First-principles data

When NiPdCoFe (#10) (biaxial ε∥ = -0.5%, (001) plane) is calculated with EAM (force field), the volume is 12.2 Å³/atom.

When MgTe (P63mc) is measured, the volume is 32.42 Å³/atom (diffraction). When zinc-blende MgTe is calculated with r²SCAN+D3(BJ), the volume is 33.1 Å³/atom.

In the lab, C5H6O2 (P21/c) at ambient pressure shows a volume of 9.14 Å³/atom (163 K, diffraction). When C5H6O2 (#14) (at 1.5 GPa) is calculated with BEEF-vdW, the volume is 8.8 Å³/atom.

We ran DFT (PBEsol) on AuCa2P (#63) and found that its volume is 25.5 Å³/atom.

We ran MACE-MPA-0+D3(BJ) (machine-learned potential) on ordered MgS0.2Se0.2Te0.6 (#160) (uniaxially strained by +1.2% along [1-100]) and found that its volume is 29.5 Å³/atom.

When SnNi2Co2U (#44) is calculated with MACE-MPA-0 (machine-learned potential), the volume is 14.5 Å³/atom.

In experiments on Ti3La4O12 (R-3), the volume is 12.33 Å³/atom (diffraction). We ran DFT (PBEsol) on Ti3La4O12 (#148) and found that its volume is 12.1 Å³/atom.

When IrNbSr2O6 (#225) is calculated with SevenNet-l3i5 (machine-learned potential), the volume is 13.1 Å³/atom.

Experimentally, unstrained CdGeP2 (I-42d) has a volume of 22.15 Å³/atom (diffraction). When CdGeP2 chalcopyrite (biaxial ε∥ = +1.6%, (110) plane) is calculated with DFT (PBEsol), the volume is 22.6 Å³/atom.

We ran r2SCAN meta-GGA on HgPd2MgSr (#119) and found that its volume is 22.3 Å³/atom.

We ran DFT (PBEsol) on VTiO4 (#26) and found that its volume is 16.0 Å³/atom.

We ran HSE06 hybrid DFT on ZrCaN2 (#122) and found that its volume is 16.7 Å³/atom.

When NiCdC2O6 (#148) is calculated with DFT (PBEsol), the volume is 10.0 Å³/atom.

When Ga2FeHf6 (#189) (at 8 GPa) is calculated with DFT (PBEsol), the volume is 17.7 Å³/atom.

We ran DFT (PBEsol) on Al4CoPt5 (#123) and found that its volume is 14.0 Å³/atom.

In experiments on CdCu2SiS4 (Pmn21), the volume is 19.24 Å³/atom (diffraction). We ran MACE-MPA-0 (machine-learned potential) on CdCu2SiS4 (#40) and found that its volume is 20.6 Å³/atom.